formula & space group & case & lab value & theory & result \\
\hline
IrRhAg$_{2}$ & No. 156 & - & - & DFT (LDA) & density of states within about 0.2 eV of the Fermi level 0.872 states/eV per atom; mean Fermi velocity 4.001 10⁵ m/s \\
TiAgPt2 & P-6m2 & on the lattice of TiAgAl2 & - & DFT-PBEsol & Drude plasma energy (along c) 3.116 eV; resistivity times mean free path, ρλ (mean over directions) 8.559 10⁻¹⁶ Ω m²; resistivity times mean free path, ρλ (in the basal plane) 6.613 10⁻¹⁶ Ω m²; resistivity times mean free path, ρλ (along c) 20.81 10⁻¹⁶ Ω m² \\
D022 TaAl3 & I4/mmm & - & volume = 15.75 Å³/atom (293 K, diffraction) & DFT (r2SCAN) & volume 15.6 Å³/atom \\
beta-PdCu & - & under biaxial strain of +2.4% in the (001) plane, other dimensions fixed & - & DFT-PBEsol & mean Fermi velocity 3.600 10⁵ m/s; Drude plasma energy (mean over directions) 5.769 eV; Drude plasma energy (in the basal plane) 5.717 eV; Drude plasma energy (along c) 5.873 eV; resistivity times mean free path, ρλ (mean over directions) 9.024 10⁻¹⁶ Ω m²; resistivity times mean free path, ρλ (in the basal plane) 9.191 10⁻¹⁶ Ω m² \\
calcite calcium carbonate & - & - & C33 = 84 GPa (calcite), C44 = 33.5 GPa (calcite), Poisson's ratio = 0.31 (calcite), longitudinal speed of sound = 6.571 km/s (calcite, 298 K, Hill average of single-crystal stiffnesses, ultrasonic pulse), transverse speed of sound = 3.44 km/s (calcite, isotropic average), Debye temperature = 487 K (from elastic constants) & DFT-PBEsol & elastic constant C33 85.89 GPa; elastic constant C44 34.71 GPa; Poisson's ratio (Hill average) 0.323; longitudinal speed of sound in a polycrystal 6.764 km/s; transverse speed of sound in a polycrystal 3.458 km/s; elastic Debye temperature 501.1 K \\
B1 potassium iodide & - & - & longitudinal speed of sound = 2.54 km/s (rock salt, single crystal, 298 K, Hill average of single-crystal constants, ultrasonic pulse), transverse speed of sound = 1.375 km/s (rock salt, single crystal, 300 K, Hill average of single-crystal constants, ultrasonic pulse), Debye temperature = 132 K (limit as T approaches 0 K) & DFT-PBEsol & longitudinal speed of sound in a polycrystal 2.519 km/s; transverse speed of sound in a polycrystal 1.380 km/s; elastic Debye temperature 130.6 K \\
CuAu-type NaBi & - & - & - & DFT-PBE & density of states within about 0.2 eV of the Fermi level 0.382 states/eV per atom; mean Fermi velocity 10.50 10⁵ m/s \\
gallium phosphide (GaP) & - & - & volume = 20.24 Å³/atom (diffraction) & DFT-PBE & volume 20.8 Å³/atom \\